Calculated properties

When SrBi2O6 (P-31m) is measured, the volume is 15.77 Å³/atom (diffraction). At the r2SCAN level, trigonal SrBi2O6 in P-31m, No. 162 shows a volume of 16.0 Å³ per atom.

At the r2SCAN level, substitutional fluorine on the oxygen site neighboring substitutional niobium on the titanium site in rutile (TiO2) (remark: sensitive to the host's soft mode) shows a binding energy (positive if they attract) (F_O(+1) + Nb_Ti(+1) → F_O–Nb_Ti(+2)) of -0.15 eV.

In the lab, BaBAsO5 (P31) shows a volume of 13.54 Å³/atom (diffraction). According to r2SCAN, stillwellite-type BaBAsO5 has a volume of 13.8 Å³ per atom.

At the HSE06 level, substitutional fluorine on the oxygen site neighboring substitutional germanium on the aluminum site in sapphire (Al2O3) shows a net spin moment (charge +2) of 0 μB and a net spin moment (charge 0) of 0 μB.